When rhombohedral calcium bromide (CaBr2) (No. 166) is calculated with r2SCAN+D3(BJ), the lowest optical phonon at the zone centre (negative if imaginary) is 101.5 cm⁻¹, the mean lattice thermal conductivity at 300 K is 2.985 W/(m K), the lattice thermal conductivity across the c axis at 300 K is 4.002 W/(m K) and the mean lattice thermal conductivity at 300 K with a single isotope of each element is 3.008 W/(m K).

When two-layer pseudowollastonite (calcium metasilicate) (No. 15) is calculated with DFT-PBEsol, the calculated band gap is 4.72 eV.

When trigonal NaLiMgS2 (sodium lithium magnesium sulfide) (No. 156) is calculated with PET-MAD-S 1.6 (machine-learned potential), the lowest optical phonon at the zone centre (negative if imaginary) is 119.7 cm⁻¹, the mean lattice thermal conductivity at 300 K is 3.708 W/(m K), the lattice thermal conductivity across the c axis at 300 K is 4.494 W/(m K), the lattice thermal conductivity along the c axis at 300 K is 2.135 W/(m K) and the mean lattice thermal conductivity at 300 K with a single isotope of each element is 3.728 W/(m K).

When rhombohedral vanadium disulfide (VS2) (No. 160) (-2.4% uniaxial strain along [1-100]) is calculated with rVV10, the volume is 17.6 Å³ per atom.

In experiments on SnO2 (cassiterite, P42/mnm), the density is 7 g/cm³ (synthetic). When SnO2 (P1) is calculated with DFT (r2SCAN), the density is 3.035 g/cm³, the mean distance to the nearest neighbour is 1.941 Å, the lattice constant a is 5.788 Å, the lattice constant b is 8.307 Å, the lattice constant c is 8.353 Å and the mean distance from the Sn site to its 4 nearest neighbours is 1.946 Å.

When rhombohedral Hf-V-Co compound Hf2V3Co (No. 166) (+2% uniaxial strain along [11-20]) is calculated with DFT-PBEsol (remark: without LO-TO splitting), the highest zone-center phonon frequency is 329 cm⁻¹.

When tetragonal Rb2ZrClI4Br (No. 107) is calculated with hybrid DFT (HSE06) (remark: doubtful: the cell and its end members may not have kept one structure), the energy of mixing from Rb2ZrClBr5 and Rb2ZrClI5 in the I4mm structure is -1.880 meV/atom.

When Au2Mg3 (R-3m) (on the lattice of Au2Ag3) is calculated with DFT (r2SCAN), the density of states within about 0.2 eV of the Fermi level is 0.302 states/eV per atom.

We ran r2SCAN-L on hexagonal Nb-Cu-Ag compound NbCuAg (No. 194) and found that its volume is 15.6 Å³ per atom.

When rhombohedral Ge2AlTaO6 (No. 166) is calculated with DFT (r2SCAN), the hole mass (harmonic mean over directions) is 0.704 m_e.

When Ca6Se3TeS2 (C2/m) is calculated with DFT (r2SCAN), the formation energy is -2.28 eV per atom.

When tetragonal Ti-Ru-Ni-Cu compound Ti3RuNiCu (No. 99) is calculated with DFT-PBEsol, the volume is 13.7 Å³ per atom.

Measurements on unstrained ZnS (cubic, F-43m) find a band gap of 3.8 eV (single crystal). We ran DD-RSH-CAM on zinc-blende ZnS (F-43m) (+1.6% biaxial strain in the (110) plane) and found that its calculated smallest direct gap is 3.827 eV.

When trigonal Li2BaSe2 (lithium barium selenide) (No. 164) is calculated with PET-OMat-S+D3(BJ) (machine-learned potential), the shear modulus (Hill average) is 22.77 GPa, the Young's modulus (Hill average) is 56.48 GPa, the elastic constant C11 is 59.26 GPa, the elastic constant C12 is 17.71 GPa, the elastic constant C13 is 24.32 GPa and the elastic constant C33 is 79.83 GPa.

We ran GFN1-xTB (tight binding) on orthorhombic SiGe (No. 44) (-2.4% biaxial strain in the (001) plane, other dimensions held) and found that its lowest optical phonon at the zone centre (negative if imaginary) is 70.24 cm⁻¹.

We ran DFT-PBEsol on monoclinic Na4IrO4 (sodium iridium oxide) (No. 12) (remark: doubtful: two programs disagree under PBEsol) and found that its calculated band gap is 0.14 eV.

We ran DFT (LDA) on monoclinic AsBi4P (No. 8) and found that its volume is 29.3 Å³ per atom.

We ran PET-OMat-S (machine-learned potential) on CrSi2 (Fddd) (+3% biaxial strain in the (001) plane) and found that its lowest optical phonon at the zone centre (negative if imaginary) is 171.5 cm⁻¹.

When tetragonal Hf-Ti-Pd compound Hf3TiPd2 (No. 99) (-1.6% biaxial strain in the (001) plane) is calculated with DFT-PBEsol, the calculated band gap is 0.00 eV.

When trigonal BaTiAs2O8 (No. 164) is calculated with PET-OMAD-S (machine-learned potential) (remark: without LO-TO splitting), the highest zone-center phonon frequency is 968 cm⁻¹.

We ran DFT (r2SCAN) on BaCN2 (R-3m) and found that its volume is 20.4 Å³ per atom.

When rhombohedral TiAlH6 (titanium aluminum hydride) (No. 148) is calculated with DFT-PBEsol (remark: without LO-TO splitting), the highest zone-center phonon frequency is 1792 cm⁻¹.

When trigonal SrCa2As2 (strontium calcium arsenide) (No. 164) is calculated with DFT-PBEsol (remark: without LO-TO splitting), the highest zone-center phonon frequency is 216 cm⁻¹.

Measurements on unstrained SnS2 (P-3m1) find a smallest direct gap of 2.88 eV (optical measurement). We ran HISS on orthorhombic tin disulfide (SnS2) (No. 58) (on the lattice of PbS2) and found that its calculated smallest direct gap is 1.481 eV.